r2SCAN run on CaPd3P2 in C2/m finished: volume = 16.6 Å³/atom
r2SCAN run on Ta4GaC3 in P6_3/mmc finished: volume = 12.7 Å³/atom
r2SCAN+U run on K2NaVOF5 in I4mm finished: volume = 14.1 Å³/atom
r2SCAN+U run on bunsenite (NiO) finished: volume = 9.2 Å³/atom; vs lab value: volume = 9.12 Å³/atom (diffraction)
r2SCAN run on cubic GaN finished: volume = 11.4 Å³/atom; vs lab value: GaN (P63mc): volume = 11.52 Å³/atom (diffraction)
r2SCAN+rVV10 run on Sb2TeBr in R-3m finished: volume = 33.2 Å³/atom
r2SCAN run on TlSrF5 in C2/c finished: volume = 13.4 Å³/atom
HSE06 run on Cs2Ti4O9 in C2/m finished: volume = 15.1 Å³/atom
r2SCAN run on V2MnSi6 in C222 finished: volume = 12.1 Å³/atom
r2SCAN run on FeCo3Ni3 in I4mm finished: volume = 10.8 Å³/atom
r2SCAN run on Ag2HgSiS4 in I-42m finished: volume = 22.4 Å³/atom
r2SCAN run on Ag2F3 in R-3c finished: volume = 15.2 Å³/atom
r2SCAN run on Sc2GeO2 in I4/mmm finished: volume = 15.8 Å³/atom
r2SCAN+rVV10 run on Hf15SiO32 in P-4m2 finished: volume = 10.9 Å³/atom
r2SCAN run on fluorite-type AuGa2 finished: volume = 18.9 Å³/atom; vs lab value: volume = 18.57 Å³/atom (diffraction)
r2SCAN run on TlZnF3 in Pm-3m finished: volume = 14.0 Å³/atom
r2SCAN+U run on AgFe2Mo3O12 in P-1 finished: volume = 14.3 Å³/atom
r2SCAN run on Ca2PH in R-3m finished: volume = 22.1 Å³/atom
r2SCAN run on SrMg5Sn2 in Immm finished: volume = 26.5 Å³/atom
r2SCAN run on O-phase Ti2NbAl finished: volume = 16.8 Å³/atom
r2SCAN run on YMn6Ge6 in P6/mmm finished: volume = 14.6 Å³/atom
r2SCAN+U run on Fe3Si2O8 in P21/c finished: volume = 11.0 Å³/atom
r2SCAN run on Y5Ru19P12 in P-62m finished: volume = 14.8 Å³/atom
r2SCAN run on TaGe in P213 finished: volume = 16.7 Å³/atom
HSE06 run on monazite-type LaAsO4 in P2_1/c finished: volume = 13.9 Å³/atom
r2SCAN run on Ca2PF in R-3m finished: volume = 20.9 Å³/atom
r2SCAN run on Mg2ZnAs2 in P2_1/m finished: volume = 20.4 Å³/atom
r2SCAN run on cubic MgZrF6 finished: volume = 15.9 Å³/atom
r2SCAN+rVV10 run on LiBi2Cl7 in P-1 finished: volume = 27.9 Å³/atom
r2SCAN run on r-TiAl2 finished: volume = 15.7 Å³/atom; vs lab value: TiAl2 (Cmmm): volume = 16.09 Å³/atom (diffraction)
r2SCAN run on ScCuAl in Amm2 finished: volume = 16.2 Å³/atom
r2SCAN run on Y2Co7B3 in P6/mmm finished: volume = 11.5 Å³/atom